First-principles data

Compound, Symmetry, System, Method, Remark, Volume per atom [Å3/atom], experiment
Cs2TaOCl5, #107, -, HSE, -, 31.8, -
La2GaAl2Ge, #187, +0.5% isotropic strain within the (0001) plane, rev-vdW-DF2, -, 24.3, -
Zr2NbCo2, Immm, +1.2% biaxial strain in the (001) plane, GGA-PBEsol, -, 16.6, -
Sr4Ga6O12Te, #217, -, LC-ωPBE, -, 19.2, -
Sc2PbGe, #6, -, r2SCAN+SOC, -, 22.1, -
SrCdAgSn2, I-4m2, -, r²SCAN, -, 26.8, -
GaTeCl, #11, -, DFT-LDA, -, 26.9, GaTeCl (Pnnm): volume 28.80 Å³/atom (diffraction)
ZrAgSi, #187, -, r2SCAN-L, -, 17.6, -
Zr2S3Te, P3m1, -, BEEF-vdW, -, 26.7, -
Cs2KMoBrF5, #107, -, HSEsol, -, 23.3, -
KNS3, #160, -, PET-MAD-S 1.6 (machine-learned potential), -, 24.7, -
Ge5SnS5Te, #156, -, r²SCAN, doubtful: it relaxed to a cell whose proportions differ from the given one's by over 8%, 25.8, -